Simulation summary

MACE-MPA-0+D3(BJ) (machine-learned potential) predicts that BiNO4 (space group Aem2, #39) has a Voigt–Reuss–Hill shear modulus of 18.06 GPa, a polycrystalline Young's modulus (Hill) of 46.62 GPa and a Poisson's ratio from the Hill-averaged bulk and shear moduli of 0.291.
r²SCAN+SOC gives the point defect Sn_Al in RhCuAl2 (space group Fm-3m, #225) (1/16 substitution) a density of states within about 0.4 eV of the Fermi energy of 0.353 states/eV per atom.
DFT-LDA predicts that the point defect Se_N (site 2 of 3) in SrZnC2N4 (space group P21/m, #11) (1/16 substitution) has a total spin magnetic moment of the cell of 0.999 μ_B and a maximum spin magnetic moment on a single atom of 0.247 μ_B.
GGA-PBEsol predicts that a thin (110)-oriented layer of TiMo2 (~11 Å thick, outermost Ti replaced by Ta) has a nearest-neighbor distance averaged over all atoms of 2.654 angstrom, a geometric thickness (center to center of the outermost atoms) of 8.745 angstrom and a substituent–host NN distance in the slab of 2.704 angstrom.
HSE06 hybrid DFT predicts that a (110) slab of ScSeS (space group P-1, #2) (film 11.5 angstroms in thickness) has a surface formation energy of 0.6 J/m2.
r2SCAN meta-GGA gives the point defect Fe_Ag in orthorhombic AgCNS (1/8 substitution) a substitution energy of 0.5 eV.
r2SCAN meta-GGA gives the point defect Ga_Ge in Ni5GeSi (space group P4/mmm, #123) (1/4 substitution) a lattice parameter a of 3.622 angstrom, a unit-cell edge length c of 6.127 angstrom, an average of the 12 shortest interatomic distances from the doping site of 2.519 angstrom and a relative variation of the volume per atom of 0.079 %.
HSE06 hybrid DFT gives Mn2As2O7 (space group C2/m, #12) (remark: not the ground state) a lattice parameter a of 6.760 angstrom, a unit-cell edge length b of 8.798 angstrom, a unit-cell edge length c of 4.833 angstrom, a D_calc of 4.407 g/cm³, a nearest-neighbor distance averaged over all atoms of 1.759 angstrom and a conventional unit-cell parameter β of 102.9 degrees. As measured, it has a = 6.744, b = 8.755, c = 4.803 Å (295 K, powder diffraction, on the paper's own axes).